DFT results

Crystal  Space group  System  Method  Remark  Volume [Å³/atom]  experiment
Li₇Mn₅O₁₂  P2/m, #10  -3% biaxial strain in the (100) plane  MACE-MPA-0 (machine-learned potential)  -  8.8  -
Sr₄PSbICl  P-1, #2  P2/m order  r2SCAN meta-GGA  -  35.8  -
Ba₂FeBiO₆  Fm-3m, #225  -  r2SCAN meta-GGA  not the ground state  14.3  -
C5H4F2OS2  C2/c  -  HSE06+D3  -  13.2  -
NbFe₂Ni₈  C2/m, #12  -  PET-OMat-S (machine-learned potential)  -  11.6  -
ZrCo₆P₄  P-6m2, #187  +2.4% biaxial strain in the (10-10) plane  r2SCAN meta-GGA  -  11.6  -
Ge₂CuS₃  P-3m1, #164  -  DFT-LDA  -  16.6  -
chalcopyrite AgGaS2  I-42d  -1.6% biaxial strain in the (100) plane  r2SCAN meta-GGA  -  21.2  unstrained AgGaS2 (I-42d): volume 21.30 Å³/atom (diffraction)
CFN  Imm2, #44  at 1 GPa  rVV10  -  14.1  -
Fe₂PdNi₆  C2/m, #12  -  EAM (force field)  -  11.6  -
AcFeO₆Br  P312, #149  -  SevenNet-0 (machine-learned potential)  -  14.3  -
PtPdHgIn  Pmmm, #47  at 16 GPa  r2SCAN meta-GGA  -  16.2  -